Computed values

When In incorporated on the Al sublattice (next to 9 Al, 2 Mo and 3 Ru) in orthorhombic MoRuAl4 in Cmmm, #65 (1 in 24) is calculated with DFT (PBE), the N(E) within ~0.4 eV of EF is 0.824 states/eV per atom.
We ran HSE06@PBE on an isolated sheet of rhombohedral gallium(II) sulfide in R-3m, #166 (3 layers) and found that its calculated energy gap is 2.63 eV. As measured, GaS (3-layer polytype, R-3m) has a band gap of 2.55 eV (film, room-temperature photoluminescence).
We ran PW91 on a (10-10)-cut slab of AuCuSn2 (about 8 Å thick) and found that its N(E) within ~0.2 eV of EF is 0.602 states/eV per atom.
We ran DFT (LDA) on an isolated sheet of rhombohedral BiSbSeTe2 in R3m, #160 (3 layers) (remark: doubtful) and found that its CBM depth below vacuum is 4.77 eV.
We ran DFT (LDA) on the (0 1 0) monoclinic Li2CrO3 surface in Cc, #9 (4.2 Å film) and found that its net spin moment is 0.33 μB/atom.
When the (111) surface of vacancy-ordered double perovskite Cs2TeCl6 in Fm-3m (18.1 Å film) is calculated with revTPSS, the CBM depth below vacuum is 3.25 eV.
When tetragonal palladium(II) selenide in P42/mmc, #131 is calculated with DFT (LDA), the V/N is 21.1 Å³/atom. As measured, PdSe (P42/mbc) has a volume of 19.50 Å³/atom (153 K, diffraction).
We ran DFT (PBEsol) on the (010) surface of Nb2AsP in Imm2 (5.1 Å film) and found that its mean nearest-neighbour distance is 2.498 angstrom, its film thickness measured between the outermost atomic centers is 3.408 angstrom and its minimum interatomic distance is 2.443 angstrom.
We ran DFT (PBEsol) on the (1 1 0) tetragonal tungsten phosphide surface in I41md, #109 (6.8 Å film) and found that its mean nearest-neighbour distance is 2.354 angstrom, its film thickness measured between the outermost atomic centers is 5.785 angstrom and its minimum interatomic distance is 2.279 angstrom.
We ran PBE+D3(BJ) on Cd substituting for Al (site 2 of 2) in InAl3As4 in I4/mmm (1 in 12) and found that its N(E) within ~0.4 eV of EF is 0.421 states/eV per atom.
We ran DFT (PBE) on trigonal V3CN2 in P-3m1, #164 and found that its N(E) within ~0.2 eV of EF is 0.696 states/eV per atom.
When a neutral missing Nb atom (site 1 of 2) in monoclinic TiNb2TaC4 in P2/m, #10 (32-atom cell, from the pure elements) is calculated with PET-OMAD-S (machine-learned potential), the ΔEf is 5.36 eV.
When tetragonal Ti3Nb2N5 in I4/mmm, #139 is calculated with PET-OMAD-S (machine-learned potential), the lowest optical-branch frequency at the BZ center (negative for an imaginary mode) is 106.9 cm-1.
When the (1 1 0) facet of roquesite (copper indium sulfide) (3.9 Å film) is calculated with revPBE, the ionisation energy is 5.28 eV. As measured, CuInS2 (I-42d) has an ionisation energy of 5.05 eV.
When tetragonal RuPd2NiGe2 in P-4m2, #115 is calculated with DFT (LDA), the N(E) within ~0.4 eV of EF is 0.716 states/eV per atom.
When a neutral missing Ge atom (next to 4 Si) in trigonal SnGeSi in P3m1, #156 (24-atom cell) is calculated with DFT (r2SCAN), the average outward displacement of the defect's nearest neighbors is -0.624 angstrom and the maximum atomic displacement in the host lattice is 2.184 angstrom.
We ran DFT (r2SCAN) on trigonal Sc3Ga5BAl3N12 in P31m, #157 and found that its conduction-band effective mass is 0.28 m₀.
When the (10-10) wurtzite gallium nitride surface in P63mc, #186 (8.3 Å film) is calculated with vdW-DF-cx, the ionisation energy is 5.66 eV. Experiment gives GaN (P63mc) an ionisation energy of 7.5 eV (p-type; sum of electron affinity and band gap).
When the (11-20) rhombohedral Li2HCl surface in R-3m, #166 (15.0 Å film) is calculated with PW91, the CBM depth below vacuum is 1.80 eV.
When a neutral F vacancy in Cs2HfF6 in P-3 (27-atom cell, from the pure elements) is calculated with SevenNet-l3i5+D3(BJ) (machine-learned potential), the ΔEf is 5.63 eV.
When the (1 1 0) tetragonal VNbC2 surface in P4/mmm, #123 (4.4 Å film) is calculated with SevenNet-0 (machine-learned potential), the surface energy per unit area is 1.18 J/m^2.
When the (11-20) trigonal Ge2SiC surface in P3m1, #156 (9.0 Å film) is calculated with DFT (PBE), the E_vac − EF is 4.57 eV.
We ran DFT (PBEsol) on the (1 0 0) tetragonal lanthanum oxychloride surface in P4/nmm, #129 (8.1 Å film) and found that its CBM depth below vacuum is 1.51 eV.
When the (1 0 1) tetragonal CoNiSi4 surface in P4/mmm, #123 (9.2 Å film) is calculated with DFT (LDA), the surface energy per unit area is 1.63 J/m^2.
When Ag incorporated on the Cu sublattice in trigonal copper dialuminide in P-3m1, #164 (1 in 9) is calculated with PBE+D3(BJ) (remark: doubtful), the N(E) within ~0.4 eV of EF is 0.253 states/eV per atom.
When S substituting for F in wurtzite LiF in P63mc (1 in 18) is calculated with SevenNet-l3i5 (machine-learned potential), the ΔE_sub is 5.93 eV.
When the (11-20) rhombohedral ordered Sc0.75Al0.25N surface in R-3m, #166 (7.8 Å film) is calculated with DFT (LDA), the ionisation energy is 3.65 eV.
When a neutral missing F atom in fluorite strontium fluoride in Fm-3m, #225 (24-atom cell, F-rich) is calculated with DFT (PBEsol) (remark: doubtful: it includes the strain energy of another functional's geometry), the ΔEf is 6.57 eV.
When orthorhombic Ti2SnO6 in C222, #21 is calculated with DFT (PBEsol) (remark: doubtful: the cell and its end members may not have kept one structure), the TiO2–SnO2 mixing energy (P6222 endmembers as reference) is -13.70 meV/atom.
When Bi substituting for Sn in Ag3Sn in P-6m2 (11.1% Bi) is calculated with r²SCAN+D3(BJ), the N(E) within ~0.4 eV of EF is 0.313 states/eV per atom.
We ran DFT (PBE) on the (0 1 0) monoclinic Sc2TiSiO7 surface in Cm, #8 (8.7 Å film) and found that its ionisation energy is 6.35 eV.
When the (0001) surface of β-Si3N4 in P63/m (5.8 Å film) is calculated with optB88-vdW, the calculated energy gap is 2.30 eV. Experiment gives bulk Si3N4 (amorphous) a band gap of 5.0 eV (stoichiometric).